Calculations on Re3Si2Te6 (space group P-31c, #163) with MS0 yield a near-Fermi-level density of states (DOS, window half-width ≈ 0.4 eV) of 0.612 states/eV per atom.
Calculations on Co5In2Ni (space group R3m, #160) (biaxial ε∥ = +1%, (10-10) plane) with PBEsol yield a net spin moment of 1.0 μB per atom.
Calculations on CoPt2Pd (space group P4/mmm, #123) (90° spin spiral) with LDA yield a net spin moment of 0.0 μB per atom.
Calculations on C18H12F4 (space group P-1, #2) with r2SCAN+D3(BJ) yield an a of 6.708 Å, a b-axis lattice constant of 7.269 Å, a c lattice constant of 7.344 Å, a density of 1.505 g/cm^3 and an average nearest-neighbor distance ⟨dNN⟩ of 1.165 Å. Experiment gives it a = 6.752, b = 7.414, c = 7.515 Å (single crystal, 183 K, single-crystal X-ray diffraction, on the paper's own axes).
With PET-OMAD-S (machine-learned potential), we obtain for Na4Al3Ge (space group Pmm2, #25) a lowest zone-center optical phonon frequency (negative if imaginary) of 38.69 cm^-1.
Calculations on K2LiGaF6 (space group Fm-3m, #225) with PBEsol yield an a of 7.942 Å, a density of 3.565 g/cm^3 and an average nearest-neighbor distance ⟨dNN⟩ of 2.103 Å. In experiments on it, a = 7.97 Å (powder X-ray diffraction).
Calculations on a sheet of TaReS2Se2 with PBEsol (remark: doubtful) yield an E_vac − E_VBM of 5.8 eV.
With MACE-MPA-0 (machine-learned potential), we obtain for LaCdSbS (space group R-3m, #166) a lowest zone-center optical phonon frequency (negative if imaginary) of 28.41 cm^-1.